Calculated properties

tetragonal Sr2Zn4Ga3Sn [No. 115], at 2 GPa by TPSS => density of states within about 0.2 eV of the Fermi energy 0.337 states/eV per atom
monoclinic CaIn2SiO6 [No. 9] by HSE06 => calculated band-gap energy 3.73 eV
rhombohedral In4Al3P4As3 [No. 160], at 1.5 GPa by r2SCAN => a-axis length 4.075 Å, c-axis length 69.98 Å, D_calc 4.399 g/cm3, average nearest-neighbor distance 2.443 Å, smallest first-neighbour distance of indium 2.517 Å, distance from In to its farthest first-shell neighbor 2.626 Å
monoclinic hafnium triselenide [No. 11], -1% biaxial strain in the (001) plane by rev-vdW-DF2 => density of states within about 0.2 eV of the Fermi energy 0.166 states/eV per atom, E_strain 2.093 meV/atom, mean in-plane stress (negative in compression) -1.198 GPa
tetragonal strontium orthostannate [No. 138], +3.6% biaxial strain in the (001) plane, other dimensions held by LC-ωPBE => calculated min. direct gap 9.434 eV [experiment: unstrained Sr2SnO4 (Cmce): optical gap = 4.6 eV (roughly, at an unstated temperature, by optical absorption)]
Au3Ag4 [Immm], +2.25% uniaxial strain along [100], other dimensions held by r2SCAN => average nearest-neighbor distance 2.900 Å, smallest first-neighbour distance of silver 2.895 Å, distance from Ag to its farthest first-shell neighbor 2.969 Å
tetragonal Pt4Ni [No. 139] by r2SCAN => D_calc 19.27 g/cm3, average nearest-neighbor distance 2.660 Å, a-axis length 2.753 Å, c-axis length 19.07 Å, average nearest-neighbor distance at the 12-coordinate Pt site 2.758 Å
rhombohedral ordered Hg0.4Cd0.6Se [No. 160] by PBEsol => average volume per atom 28.6 Å^3/atom
Cu4Cd2Ge2SeSTe6 [Cm], +1.5% biaxial strain in the (001) plane by PBEsol => average volume per atom 26.5 Å^3/atom
orthorhombic LiCoCl3 [No. 36], spins ferromagnetic by TASK => maximum local spin moment 2.568 μ_B
orthorhombic hydrogen chloride [No. 62], at 6 GPa by HSE06+D3 (remark: doubtful: two programs disagree under rev-vdW-DF2) => average nearest-neighbor distance 1.305 Å, smallest first-neighbour distance of chlorine 1.305 Å, distance from Cl to its farthest first-shell neighbor 1.305 Å
triclinic HgGaBr4 [No. 2] by r2SCAN+rVV10 => ΔE_f -1.00 eV/atom